Computed values

r²SCAN run on ordered Hf0.5Zr0.5N (010) surface (C2/m, monoclinic), thickness t = 4.8 Å finished: density of states within about 0.2 eV of the Fermi energy = 0.620 states/eV per atom
Stillinger-Weber (force field) run on HgZnS2 (P3m1) finished: compression modulus = 87 GPa
PBE run on Pb2LaNbS2O4 (Pmm2) finished: me* = 0.43 mₑ
PBEsol run on Ag2Al5 (R-3m, rhombohedral) finished: density of states within about 0.2 eV of the Fermi energy = 0.348 states/eV per atom
RPBE run on Mg5ZnO6 (C2/m) finished: calculated Eg = 3.80 eV
PET-OMat-S (machine-learned potential) run on C2Hf3N (Immm, orthorhombic), neutral vacant N site, pure-element reservoirs, 30-atom supercell finished: formation energy E_f = 3.59 eV
PBEsol run on PtCrSb2 (P-3m1) finished: a-axis lattice constant = 4.127 Å, unit cell dimension c = 5.445 Å, mass per unit volume = 10.14 g/cm^3, average nearest-neighbor distance = 2.733 Å, minimum nearest-neighbour distance = 2.723 Å
LDA run on Br6Cl2Ta3, two-dimensional crystal (remark: doubtful) finished: work function = 4.14 eV
PBEsol run on AsCd2I (R3m, rhombohedral) finished: wavenumber of the lowest-lying optical phonon at the Brillouin zone centre (negative if imaginary) = 28.88 1/cm
rev-vdW-DF2 run on HgPbTe2 (P3m1, trigonal), two-dimensional crystal, 1 monolayer finished: energy of cleavage = 0.28 J m-2
r2SCAN+D3(BJ) run on GaSe (gallium selenide) (P-6m2, hexagonal), two-dimensional crystal, 2L finished: ionization energy = 5.70 eV; vs lab value: GaSe (P-6m2): ionisation energy 5.4 eV (ultraviolet photoemission in ultrahigh vacuum)
PW91 run on GeLaPt2Si (100) surface (P4/nmm, tetragonal), thickness t = 6.5 Å (remark: doubtful: it includes the strain energy of another functional's geometry) finished: γ_surf = 1.20 J m-2
r²SCAN run on ordered Ge0.25Si0.75 (11-20) surface (R3m, rhombohedral), d_slab = 7.8 Å, hydrogen termination finished: ionization energy = 4.80 eV
PBE+D3(BJ) run on MoSSe (P-3m1, trigonal), two-dimensional crystal, 2L finished: energy of cleavage = 0.59 J m-2
PBE run on C54 titanium digermanide (001) surface (Fddd, orthorhombic), thickness t = 8.8 Å finished: work function = 3.86 eV
PBE run on O4VW (100) surface (Cmmm, orthorhombic), thickness t = 10.0 Å finished: magnetization M = 0.28 μ_B/atom